As measured, Ge2Sb2Te5 (layered tetradymite-like, P-3m1) has a formation enthalpy of -96.16 kJ/mol (298 K, silver-saturated, extrapolated from 455-505 K, EMF of galvanic cells). Within PET-OMat-S (machine-learned potential), Ge2Sb2Te5 (space group Cm) is found to have an E<sub>f</sub> of -0.08 eV atom⁻¹. Within PBE+D3, a freestanding sheet of SnCdO<sub>2</sub> (tin cadmium oxide) (remark: doubtful) is found to have a VBM depth below vacuum of 3.64 eV. CoSO4 (space group Cmcm) (at 1.5 GPa) was studied in GGA-PBE, where its longest O bond length in the first coordination shell equals 1.515 Å and its ΔV/V equals -2.247 %. ordered NiZnSb<sub>0.5</sub>As<sub>0.5</sub> (space group No. 99) was studied in GGA-PBEsol, where its c<sub>33</sub> equals 214.5 GPa and its c<sub>44</sub> equals 57.44 GPa. Within GGA-PBE, ordered Hf<sub>0.5</sub>Ti<sub>0.5</sub>S<sub>2</sub> (space group No. 119) (+1% equibiaxial strain in (100)) is found to have an energy relative to the unstrained structure of 1.442 meV atom⁻¹ and an average in-plane stress (tensile positive) of 1.000 GPa. CrN (space group I4/mmm) (+2.4% biaxial strain in the (100) plane, other dimensions held) was studied in GGA-PBEsol, where its mean nearest-neighbor separation equals 2.064 Å, its smallest first-neighbour distance of nitrogen equals 2.064 Å and its longest N bond length in the first coordination shell equals 2.078 Å. TaSi<sub>3</sub>C<sub>2</sub>Ge<sub>2</sub> (space group No. 6) (uniaxial [100] strain of +1.6%) was studied in PET-OMat-S (machine-learned potential), where its energy relative to the unstrained structure equals 2.504 meV atom⁻¹ and its applied uniaxial stress (σ > 0 for tension) equals 3.359 GPa. SrMgO<sub>2</sub> (strontium magnesium oxide) (space group No. 166) (P = 4 GPa) was studied in GGA-PBE, where its a-axis length equals 3.308 Å, its c equals 16.38 Å, its density equals 4.620 g cm⁻³, its mean nearest-neighbor separation equals 2.294 Å and its ⟨d⟩ from the Mg site to its 6 NNs equals 2.234 Å. Within r²SCAN, NbTi<sub>2</sub>W<sub>3</sub>N<sub>6</sub> (niobium titanium tungsten nitride) (space group No. 156) (P = 7.5 GPa) is found to have an a-axis length of 2.849 Å, a c of 16.86 Å, a density of 11.55 g cm⁻³, a mean nearest-neighbor separation of 2.151 Å, a smallest first-neighbour distance of titanium of 2.112 Å and a longest Ti bond length in the first coordination shell of 2.115 Å. Within GGA-PBEsol, intermetallic Ru<sub>2</sub>Ga<sub>3</sub> (space group No. 194) is found to have a density of 8.906 g cm⁻³, a mean nearest-neighbor separation of 2.465 Å, an a-axis length of 3.384 Å, a c of 15.46 Å and an average distance from the Ga site to the atoms in its nearest-neighbour shell of 2.486 Å. HMnO<sub>2</sub> (space group No. 63) was studied in revTPSS, where its magnetic moment equals 1.00 μB/atom. Within GGA-PBEsol, ordered Hf<sub>0.75</sub>Zr<sub>0.25</sub>N (space group No. 65) (-1.5% equibiaxial strain in (001)) is found to have an a-axis length of 6.279 Å, a b lattice parameter of 8.880 Å, a c of 3.221 Å, a density of 12.63 g cm⁻³, a mean nearest-neighbor separation of 2.213 Å and a smallest first-neighbour distance of nitrogen of 2.192 Å. Experimentally, unstrained CdCr2S4 (cubic spinel, Fd-3m) has a highest zone-centre phonon of 396 cm⁻¹ (single crystal, Raman scattering). spinel CdCr2S4 (space group Fd-3m) (+0.75% biaxial strain in the (001) plane) was studied in GGA-PBE (remark: without LO-TO splitting), where its top zone-centre optical mode equals 364 cm-1. Within r²SCAN, CrTiN<sub>2</sub> (chromium titanium nitride) (space group No. 123) (uniaxial [001] strain of +2.4%) is found to have a magnetic moment of 0.65 μB/atom. Within r²SCAN+D3(BJ), trigonal Se (space group P3221) (+1% biaxial strain in the (0001) plane) is found to have an energy relative to the unstrained structure of -0.200 meV atom⁻¹ and an average in-plane stress (tensile positive) of 0.204 GPa. Within GGA-PBE, LaAl<sub>2</sub>B (lanthanum aluminum boride) (space group No. 180) (uniaxial [11-20] strain of -1%) is found to have a c of 8.283 Å, a density of 4.520 g cm⁻³, a mean nearest-neighbor separation of 2.426 Å, a smallest first-neighbour distance of boron of 2.193 Å, a longest B bond length in the first coordination shell of 2.205 Å and a mean transverse strain ε<sub>trans</sub> of 0.333 %.